Computed values

LaNiO6I (No. 149) was studied in r²SCAN+rVV10, where its energy of formation equals -1.70 eV/atom.

Within HSE, FeAsSe (No. 14) is found to have a lattice constant a of 5.842 Å, a lattice constant b of 5.840 Å, a lattice constant c of 5.884 Å, a density of 7.552 g/cm³, a mean distance to the nearest neighbour of 2.321 Å and a β of the conventional cell of 113.2 °. In experiments on it, a = 5.959, b = 5.875, c = 5.998 Å (synchrotron powder X-ray diffraction, on the paper's own axes) and the density is 7.24 g/cm³ (arsenopyrite type, 298 K, X-ray density).

ordered Zr0.5Ti1.5B (No. 2) (+0.75% biaxial strain in the (100) plane) was studied in HSE, where its calculated band gap equals 0.00 eV.

Within GGA-PBEsol, Co3Ga2Al (No. 139) (I4/mmm order with 67% unlike pairs) is found to have a density of states within about 0.4 eV of the Fermi level of 0.585 states/eV per atom and an energy relative to the P4/mmm order of 0.112 meV/atom.

Y4RuNi3 (P4/mmm) was studied in r²SCAN, where its density of states within about 0.4 eV of the Fermi level equals 0.553 states/eV per atom.

Ba2Ca2Hg2AsPBi2 (Cm) was studied in MACE-MPA-0+D3(BJ) (machine-learned potential), where its lowest optical phonon at the zone centre (negative if imaginary) equals 37.35 cm⁻¹.

Within OFR2, Ti3MoCo2Cu2 (P4mm) is found to have a density of states within about 0.2 eV of the Fermi level of 0.583 states/eV per atom.

Within rev-vdW-DF2, Ga2AsTe (P63/mmc) (remark: doubtful) is found to have a density of states within about 0.2 eV of the Fermi level of 0.396 states/eV per atom.

Xe (No. 194) (at 4 GPa) was studied in rev-vdW-DF2, where its hole mass (harmonic mean over directions) equals 0.875 m_e.

WRhCoCu (F-43m) was studied in DFT-LDA, where its density of states within about 0.2 eV of the Fermi level equals 0.940 states/eV per atom, its mean Fermi velocity equals 2.193 10⁵ m/s and its largest spin moment on one atom equals 0.000 μB.

Within EAM (force field), TaTi3Co12 (No. 71) (at 3 GPa) (remark: doubtful: it relaxed to a cell whose proportions differ from the given one's by over 8%) is found to have a volume of 12.4 Å³/atom.

ordered InP0.2Sb0.8 (No. 82) (at 3 GPa) was studied in GGA-PBEsol, where its calculated band gap equals 0.15 eV.

Within r²SCAN, NbSiC2 (R3m) is found to have a volume of 12.3 Å³/atom.

Within HSE, CsZn2I5 (No. 5) is found to have a bulk modulus of 6 GPa.

Within HSE, MgYRh2Si2 (No. 164) is found to have an energy of formation of -1.02 eV/atom.

Hg4Se2STe (I-42m) was studied in Stillinger-Weber (force field) (remark: without LO-TO splitting), where its top optical phonon equals 329 cm-1.

Within optB88-vdW, KCaNb2O6 (No. 65) is found to have a density of states within about 0.2 eV of the Fermi level of 0.180 states/eV per atom.

Within GW (G0W0@PBE), Al2PAs (P-4m2) is found to have a calculated smallest direct gap of 2.101 eV.

Within GGA-PBEsol, GaAlSTeSe (No. 1) is found to have a volume of 26.0 Å³/atom.

AuCl3 (No. 14) (at 8 GPa) was studied in r²SCAN+D3(BJ), where its calculated band gap equals 1.20 eV.

Cr2TaMoC4 (No. 10) was studied in PBEsol+DMFT, where its largest lasting moment of a d shell in the paramagnet equals 1.537 μB and its largest instantaneous moment of a d shell equals 2.352 μB.

HfZrPtS6 (No. 156) was studied in HSEsol, where its calculated smallest direct gap equals 1.971 eV.

Within PBEsol+D3(BJ), perfluoronaphthalene (C10F8) (remark: doubtful: it includes the strain energy of another functional's geometry) is found to have an energy of formation of -0.74 eV/atom.

CoPd4In5 (No. 123) was studied in GGA-PBEsol, where its energy of formation equals -0.40 eV/atom.

SrLa2Te2F4 (No. 139) was studied in r²SCAN, where its volume equals 21.2 Å³/atom.

Within r²SCAN, Ba2SrY3Ag3Sn3 (No. 44) (+2% biaxial strain in the (100) plane) is found to have a lattice constant a of 5.397 Å, a lattice constant b of 16.90 Å, a lattice constant c of 7.935 Å, a density of 6.007 g/cm³, a mean distance to the nearest neighbour of 3.296 Å and a shortest distance from Sr to its first shell of neighbours of 3.211 Å.

Within SevenNet-0 (machine-learned potential), Ti2AlC MAX phase (P63/mmc) (-2% uniaxial strain along [1-100]) is found to have an energy relative to the unstrained cell of 3.068 meV/atom and a uniaxial stress, positive in tension of -3.466 GPa.

MgTcF6 (No. 148) was studied in PET-MAD-S 1.6 (machine-learned potential), where its lowest optical phonon at the zone centre (negative if imaginary) equals 108.2 cm⁻¹.

InAg2Sb (No. 11) was studied in HSE (remark: doubtful: it includes the strain energy of another functional's geometry), where its energy of formation equals 0.03 eV/atom.

Within r²SCAN+D3(BJ), ordered NbW0.5Mo0.5O4 (No. 65) is found to have a net moment of 0.12 μB/atom.

V3Se4Te2 (No. 156) was studied in rev-vdW-DF2, where its volume equals 22.2 Å³/atom.

SnTe2 (No. 166) was studied in DFT-LDA, where its volume equals 29.4 Å³/atom.